Ru2PtAgAl6 (Amm2) by PET-OMat-S (machine-learned potential) -> average volume per atom 15 Å^3/atom
LuScNb2Si2 (Pmma) by GGA-PBEsol -> average volume per atom 19 Å^3/atom
TaVSn2Se8 (P-1, no. 2) by r2SCAN+rVV10 -> average volume per atom 25 Å^3/atom
Ag6SO6 (R-3, no. 148) by r²SCAN -> average volume per atom 13 Å^3/atom
Hf3Ga2 (P4/mbm, no. 127) by mBEEF -> average volume per atom 19 Å^3/atom
Pb2Hg2SSe3 (R3m) by PET-OMat-S (machine-learned potential) -> average volume per atom 34 Å^3/atom
ScGeSbSe4 (R3m, no. 160), (0001) in-plane biaxial strain of -0.8% by r2SCAN+rVV10 -> average volume per atom 25 Å^3/atom
Si2C3 (C2/m, no. 12), [100] axis strained uniaxially by +2% by Tersoff (force field) (remark: doubtful: it relaxed to a cell whose proportions differ from the given one's by over 8%) -> average volume per atom 10 Å^3/atom
Ta3MoN2 (P-3m1), P-3m1 order with 12% unlike pairs by GGA-PBEsol -> average volume per atom 13 Å^3/atom
C14H12N2Se4 (P-1, no. 2), at p = 2 GPa by PET-MAD-S 1.6+D3(BJ) (machine-learned potential) (remark: doubtful: it relaxed to a cell whose proportions differ from the given one's by over 8%) -> average volume per atom 11 Å^3/atom
MnFe6Ga6 (Immm, no. 71) by GGA-PBEsol -> average volume per atom 13 Å^3/atom
B2 VRu, at p = 8 GPa by MS-PBEl -> average volume per atom 13 Å^3/atom [lab value: VRu (Pm-3m) at ambient pressure: volume = 13.37 Å³/atom (diffraction)]
Ba4RhAg3 (R-3m, no. 166) by PET-MAD-S 1.6 (machine-learned potential) -> average volume per atom 31 Å^3/atom
ScInSe2O8 (P-3m1, no. 164) by r²SCAN -> average volume per atom 17 Å^3/atom
Ag3Cu2NiSn2 (R3m, no. 160), at p = 4 GPa by PET-OMat-S (machine-learned potential) -> average volume per atom 16 Å^3/atom
MoSiO2 (P3m1), at 1 GPa by rev-vdW-DF2 -> average volume per atom 11 Å^3/atom
HoSH (P-6m2, no. 187) by r²SCAN -> average volume per atom 15 Å^3/atom
MgSiN2 (P-6m2, no. 187) by LDA -> average volume per atom 13 Å^3/atom
H8Co3P2O12 (P21/c, no. 14) by r2SCAN+rVV10 -> average volume per atom 8 Å^3/atom
Zr2CrMnCo2 (Cmcm, no. 63), (100) in-plane biaxial strain of +3% by r²SCAN (remark: doubtful: it relaxed to a cell whose proportions differ from the given one's by over 8%) -> average volume per atom 16 Å^3/atom
α-Ta2C (P-3m1, no. 164), (11-20) in-plane biaxial strain of -1.5% by GGA-PBEsol -> average volume per atom 13 Å^3/atom [lab value: unstrained Ta2C (P-3m1): volume = 13.77 Å³/atom (293 K, diffraction)]
Sr2CdH6 (I4/mmm, no. 139) by SCAN+rVV10 -> average volume per atom 13 Å^3/atom
Re3Ir (Pm-3m, no. 221) by SevenNet-0 (machine-learned potential) -> average volume per atom 15 Å^3/atom
PbGeSi3 (C2/m, no. 12) by SOGGA11 -> average volume per atom 24 Å^3/atom